DFT results

We ran r2SCAN+D3(BJ) on H2VO3 (C2/c) (spins alternating (001) planes) and found that its largest spin moment on one atom is 1.019 μB and its energy relative to the ferromagnetic start is -2.91 meV per V atom.
We ran PBEsol on Ca₂Co₂CuO₅ (Amm2) (biaxial ε_∥ = +1%, (001) plane) and found that its largest spin moment on one atom is 1.524 μB.
We ran vdW-DF-cx on RbLi₂CrO₄ (I4̄2m) (AFM stacking of FM (001) layers) and found that its largest spin moment on one atom is 0.847 μB.
When FeBr₄ (I4̄2m) is calculated with HSE06+D3(BJ), the largest spin moment on one atom is 3.790 μB.
We ran HSE06 on FePdSe4 (C2/m) (spins 120° spiral) and found that its largest spin moment on one atom is 2.664 μB.
When MnCdGe₂As₄ (I4̄) is calculated with r2SCAN, the largest spin moment on one atom is 4.272 μB.
We ran PBEsol on H8Fe3P2O12 (P21/c) and found that its largest spin moment on one atom is 3.459 μB. Experiment gives H8Fe3P2O12 (P21/c) an ordered moment of 4.6 μB (for Fe, neutron diffraction).
When C₈H₂₈F₆N₂O₄V₂ (P1̄) is calculated with DD-r2SCANH, the largest spin moment on one atom is 1.102 μB.
We ran mBJ on CdMnSe2 (Cm) (+1.6% biaxial strain in the (001) plane) and found that its largest spin moment on one atom is 4.258 μB.
When ordered CrSeCl₀.₅I₀.₅ (Pmm2) (biaxial ε_∥ = +2%, (001) plane) is calculated with HSE06, the largest spin moment on one atom is 3.165 μB.
When BaFeRhO6 (P312) (at 1.5 GPa) is calculated with HSE06 (remark: doubtful), the largest spin moment on one atom is 2.713 μB.
When Mo₂VSe₂Te₄ (P3m1) (biaxial ε_∥ = +1%, (0001) plane) is calculated with vdW-DF2, the largest spin moment on one atom is 1.209 μB, the energy relative to the unstrained cell is 1.914 meV/atom and the mean in-plane stress, positive in tension is 1.020 GPa.
We ran MS1 on CmS2 (P21/m) and found that its largest spin moment on one atom is 6.750 μB.
We ran LAK on FeBr₃ (iron(III) bromide) (R3̄) and found that its largest spin moment on one atom is 3.939 μB. In experiments on it, the ordered moment is 4.9 μB (single crystal, for Fe, 4.8 K, single-crystal neutron diffraction).
When Ca₂MnO₃ (Immm) (under uniaxial strain of +3.6% in the [010] direction, other dimensions fixed) is calculated with PBEsol, the largest spin moment on one atom is 4.105 μB, the energy relative to the unstrained cell is 9.591 meV/atom and the uniaxial stress, positive in tension is 6.418 GPa.
We ran r2SCAN on K2NiPbO4 (P2/m) (spins ferromagnetic) and found that its largest spin moment on one atom is 1.677 μB.
We ran HLE17 on iron vanadate-IV and found that its largest spin moment on one atom is 3.972 μB. Experiment gives FeVO4 (P-1) an ordered moment of 4.51 μB (for Fe, the largest of three sites, along the ellipse's major axis, at 2 K, by neutron diffraction).
When HfFe2Al (Fm-3m) (-1% uniaxial strain along [110]) is calculated with HSE06, the largest spin moment on one atom is 0.736 μB.
When SO₄ (C2/c) is calculated with HSE06+D3(BJ), the largest spin moment on one atom is 0.463 μB.
We ran HSE06 on TiTaO₄ (P2/c) and found that its largest spin moment on one atom is 0.764 μB.
When Mn₂NiZnC (P4/mmm) (uud state) is calculated with WC, the largest spin moment on one atom is 1.855 μB and the energy relative to the parallel start is 17.73 meV per Mn atom.
We ran LDA on MnTiF6 (Fm-3m) (-1.5% biaxial strain in the (111) plane) and found that its largest spin moment on one atom is 4.397 μB.
We ran sX-LDA on CaSc₂FeO₆ (R3̄) and found that its largest spin moment on one atom is 3.065 μB.
We ran r2SCAN on Gd2CN2O2 (P-3m1) and found that its largest spin moment on one atom is 6.753 μB.